## orthorhombic tungsten(VI) dioxydibromide in Pmma, isolated sheet, 1-layer slab
DFT (LDA) results
electron affinity χ: 6.42 eV

## diamond cubic Si in Fd-3m, (110) surface, 5.8 Å film, hydrogen-capped
WC results
electron affinity χ: 3.45 eV

## anti-CdCl2-type dicesium oxide, (11-20) face, 4.1-Å-thick slab
optB88-vdW results
electron affinity χ: 1.60 eV
measured: Cs2O (R-3m): electron affinity 0.6 eV

## GaAlP2 in P3m1, (11-20) surface, 5.8 Å film
HSE06@PBE results
electron affinity χ: 4.32 eV

## trigonal CdZnSe<sub>2</sub> (cadmium zinc selenide) in P3m1, (11-20) face, 10.5-Å-thick slab
DFT (PBE) results
electron affinity χ: 4.21 eV

## PbBr2 in Pnma, sheet, 2 layers
rev-vdW-DF2 results
electron affinity χ: 4.49 eV

## monoclinic silicon(IV) sulfide in P2<sub>1</sub>/c, isolated sheet, N = 3 layers
r2SCAN+rVV10 results
electron affinity χ: 3.25 eV

## indium monophosphide, thin (110)-oriented layer, roughly 13 Å in thickness, outermost P sites occupied by N
DFT (PBE) results
electron affinity χ: 4.60 eV

## orthorhombic WMoSe<sub>4</sub> (tungsten molybdenum selenide) in Pmma, isolated sheet, N = 4 layers
r2SCAN+rVV10 results
electron affinity χ: 4.11 eV

## stishovite (SiO2) in P42/mnm, (001) surface, 5.4 Å film
DFT (PBEsol) results
electron affinity χ: 3.69 eV
measured: SiO2 (phase not stated): electron affinity 0.9 eV

## brookite titanium(IV) oxide, (010) face, 4.6-Å-thick slab
optB88-vdW results
electron affinity χ: 4.84 eV
measured: TiO2 (phase not stated): electron affinity 3.9 eV

## CdI2-type platinum(IV) selenide, isolated sheet, 1-layer slab
optB88-vdW results
electron affinity χ: 4.46 eV

## rhombohedral MoSTe in R3m, isolated sheet, 1-layer slab
HSE06@PBE results
remark: doubtful
electron affinity χ: 4.43 eV

## β-HgS in F-43m, (110) surface, 10.4 Å film
DFT (r2SCAN) results
electron affinity χ: 4.90 eV

## trigonal MgCdZnO<sub>3</sub> (magnesium cadmium zinc oxide) in P3m1, (11-20) face, 7.9-Å-thick slab
DFT (PBE) results
electron affinity χ: 4.24 eV

## tetragonal AlBiGaInSb<sub>4</sub> in I-4, (100) face, 9.6-Å-thick slab
DFT (PBEsol) results
remark: doubtful: the cell's symmetry or starting geometry may have kept it from a lower structure
electron affinity χ: 4.47 eV

## tetragonal Cd<sub>5</sub>Se<sub>4</sub>Te in I-4m2, (100) face, 8.9-Å-thick slab
TPSS results
electron affinity χ: 4.19 eV

## HT-clinoenstatite magnesium metasilicate, (001) face, 4.9-Å-thick slab
HSE06@PBE results
electron affinity χ: 2.03 eV

## trigonal lithium gallium disulfide in P-3m1, (10-10) face, 9.2-Å-thick slab
HSE06@PBE results
electron affinity χ: 4.39 eV

## MgZnO2 in R-3m, (10-10) surface, 5.3 Å film
PBE+D3(BJ) results
electron affinity χ: 3.79 eV

## tetragonal hafnium zirconate in I-4m2, (100) face, 4.0-Å-thick slab
DFT (PBEsol) results
electron affinity χ: 2.88 eV

## monoclinic Cd<sub>2</sub>STe<sub>2</sub>Zn in Cm, (010) face, 8.8-Å-thick slab
DFT (PBE) results
electron affinity χ: 3.94 eV

## trigonal BaHSiTl in P3m1, (11-20) face, 6.8-Å-thick slab
DFT (PBEsol) results
electron affinity χ: 3.66 eV

## scheelite-type calcium molybdenum oxide, (001) face, 5.8-Å-thick slab
DFT (PBE) results
electron affinity χ: 3.81 eV

## monoclinic WMoO<sub>6</sub> (tungsten molybdenum oxide) in Pm, isolated sheet, N = 2 layers
rev-vdW-DF2 results
remark: doubtful
electron affinity χ: 7.22 eV

## 3C-gallium monophosphide, (110) face, 5.8-Å-thick slab
revPBE results
electron affinity χ: 4.74 eV
measured: electron affinity 3.74 eV ((110) face, photoemission ionisation energy less the band gap)

## tetragonal Ge<sub>5</sub>Si in I-4m2, (100) face, d<sub>slab</sub> = 8.0 Å, hydrogen termination
HSE06@PBE results
electron affinity χ: 2.96 eV

## GeO2 in P43212, (001) surface, 5.5 Å film
DFT (PBE) results
electron affinity χ: 6.11 eV

## orthorhombic boron nitride in Fmm2, isolated sheet, N = 4 layers
HSE06@PBE results
electron affinity χ: 1.51 eV
measured: BN (cubic, F-43m): electron affinity -0.3 eV

## tantalum iridium tetratelluride, isolated sheet
DFT (PBE) results
electron affinity χ: 4.43 eV

## La4Y2O9 in C2/m, (100) surface, 13.5 Å film
WC results
electron affinity χ: 1.37 eV

## YAlO3 in R-3c, (11-20) surface, 5.3 Å film
DFT (r2SCAN) results
electron affinity χ: 1.94 eV